Compound, Space group, Case, Theory, Result, lab value
diamond cubic silicon, Fd-3m, -, DFT (PBE), atomic volume 20.4 A^3/atom, "volume = 20.02 Å³/atom (300 K, diffraction)"
NiSi2, Fm-3m, -, GFN1-xTB (tight binding), compression modulus 97 GPa, -
MgSiN2 (magnesium silicon nitride), P3m1, -, mBJ, CBM effective mass 0.33 m₀, -
GeSnO4, P21/c, -, PBE+D3(BJ), calculated lowest direct band-gap energy E_dir 0.763 eV, -
Co2InNi, Cmmm, keeping the Co2PdNi lattice, DFT (PBE), D(E) averaged from about 0.2 eV below to about 0.2 eV above EF 1.283 states/eV per atom; average vF 2.207 10⁵ m/s; spin polarisation of the electronic states near the Fermi level -66.50 %; maximum site-projected spin moment 1.183 μB, -
Hf2S3Se, P3m1, -, DFT-LDA, E_f -1.75 eV per atom, -
LiI (lithium iodide), Fm-3m, -, RPBE, calculated lowest direct band-gap energy E_dir 4.294 eV, band gap = 6.0 eV
ZnO (zinc oxide), Fm-3m, keeping the NiO lattice, HSE06 hybrid DFT, calculated energy band gap 3.37 eV, unstrained ZnO (phase not stated): band gap = 3.37 eV (bulk literature value)